Formula & Symmetry & System & Functional & Remark & Result & observed \\
\hline
carbon dioxide (CO2) & P42/mnm & pressurized to 0.5 GPa & rVV10 & - & me* 0.72 mₑ & - \\
Al3GaN7Sc3 & R3m & - & PET-MAD-S 1.6 (machine-learned potential) & - & mean atomic volume 10 Å³/atom & - \\
GeSi5 & C222 & - & DFT-PBEsol & - & enthalpy of formation 0.0 eV per atom & - \\
CClN & Pmmn & - & SevenNet-l3i5+D3(BJ) (machine-learned potential) & doubtful: it relaxed to a cell whose proportions differ from the given one's by over 8% & mean atomic volume 19 Å³/atom & volume = 21.63 Å³/atom (diffraction) \\
CHf4O & Cmmm & - & SevenNet-0 (machine-learned potential) & - & enthalpy of formation -1.2 eV per atom & - \\
CuSbU & P63/mmc & - & hybrid DFT (HSE06) & doubtful: it includes the strain energy of another functional's geometry & enthalpy of formation -0.4 eV per atom & - \\
Al3CrNi2 & P4/mmm & -1% (001) biaxial strain & DFT (r2SCAN) & not the ground state & unit cell dimension a 2.859 Å; lattice parameter c 9.113 Å; volumetric mass density 5.580 g cm⁻³; average nearest-neighbor distance ⟨dNN⟩ 2.506 Å; minimum first-shell coordination distance d_min of Cr 2.626 Å; maximum first-shell bond length around chromium 3.120 Å & - \\
BiCa2O6Sb & R-3 & - & B3PW91 & - & lowest photon energy hν with α ≥ 10 μm⁻¹ 4.609 eV; reflectance at 589 nm 12.19 %; index of refraction at 589 nm 2.073; extinction coefficient at 589 nm 0.000; index of refraction at 193 nm 2.591; extinction coefficient at 193 nm 1.184 & - \\
Al6Co6Ti & Immm & +1% (001) biaxial strain & DFT-PBEsol & - & unit cell dimension a 4.912 Å; lattice parameter b 8.066 Å; lattice parameter c 8.277 Å; volumetric mass density 5.705 g cm⁻³; average nearest-neighbor distance ⟨dNN⟩ 2.454 Å; minimum first-shell coordination distance d_min of Ti 2.660 Å & - \\
F3H6O3V & R3m & - & r2SCANh & - & magnetic moment per atom 0.2 Bohr magnetons per atom & - \\
Fe3Mn4Ni & P-4m2 & - & MEAM (force field) & - & mean atomic volume 12 Å³/atom & - \\
Ag3K2LiO8V2 & P-4 & - & GW (G0W0@r2SCAN) & - & calculated energy band gap 3.5 eV & - \\
FeMnSi2 & P4/mmm & - & DFT (r2SCAN) & - & DOS near EF (about ±0.2 eV) 0.749 states/eV per atom; average Fermi velocity 3.375 10⁵ m/s; GH 135.9 GPa; aggregate Young's modulus Y (VRH) 348.2 GPa; single-crystal elastic constant C11 443.7 GPa; single-crystal elastic constant C12 169.8 GPa & - \\
Co5Pt2Rh & P3m1 & - & DFT-PBEsol & doubtful & maximum site-projected spin moment 1.813 μB & - \\
CrCu2 & I4/mmm & - & PBEsol+DMFT & - & largest local d moment surviving at long times in the paramagnet 4.086 μB; maximum instantaneous local moment of a d shell 4.210 μB & - \\
MgPt2Zr3 & P4/mmm & - & DFT (r2SCAN) & - & DOS near EF (about ±0.2 eV) 0.875 states/eV per atom; GH 33.29 GPa; aggregate Young's modulus Y (VRH) 91.81 GPa; single-crystal elastic constant C11 170.7 GPa; single-crystal elastic constant C12 132.1 GPa; single-crystal elastic constant C13 99.99 GPa & - \\